[DFT (PBEsol)] KAgF₂ (space group P6₃/mmc), +1.5% biaxial strain parallel to (112̄0) (remark: without LO-TO splitting): highest-frequency Γ mode without LO–TO splitting = 335 cm⁻¹
[hybrid DFT (HSE06)] CsYIn₂Br₃Cl₃ (space group P1): G_VRH = 2.05 GPa, E_VRH = 5.52 GPa, ω_max(Γ) of the simulation cell = 241.1 cm⁻¹, enthalpy of mixing ΔH_mix from the R3 end members CsYIn₂Cl₆ and CsYIn₂Br₆ = -0.553 meV atom⁻¹, Poisson's ratio νH in the Hill approximation = 0.347, longitudinal wave velocity of the polycrystalline aggregate = 1.628 km s⁻¹
[SOGGA] CdVO₃ (space group Cmcm): net spin moment = 0.20 μB per atom; vs experiment: CdVO3 (Pnma): net moment = 0.2 μB/atom (roughly, at 2 K, by SQUID magnetometry, on a polycrystal)
[PET-MAD-S 1.6+D3(BJ) (machine-learned potential)] GaAl₄As₄Sb (space group Imm2) (remark: without LO-TO splitting): highest-frequency Γ mode without LO–TO splitting = 388 cm⁻¹
[GFN1-xTB (tight binding)] Cu2HgCl3I (space group P1): G_VRH = 8.44 GPa, E_VRH = 22.05 GPa, ω_max(Γ) of the simulation cell = 252.0 cm⁻¹, Poisson's ratio νH in the Hill approximation = 0.306, longitudinal wave velocity of the polycrystalline aggregate = 2.497 km s⁻¹, aggregate shear-wave velocity VS = 1.319 km s⁻¹
[TPSS] MgCdCu₂ (space group Fm3̄m): cell volume per atom = 15.4 Å³ per atom
[r2SCAN+D3(BJ)-ATM] Sr₄TiSnO₈ (space group C2/m) (remark: doubtful: the cell and its end members may not have kept one structure): enthalpy of mixing ΔH_mix from the Cmce end members Sr₂SnO₄ and Sr₂TiO₄ = 4.750 meV atom⁻¹
[HISS] LaAuO (space group P4/nmm) (remark: without LO-TO splitting): highest-frequency Γ mode without LO–TO splitting = 457 cm⁻¹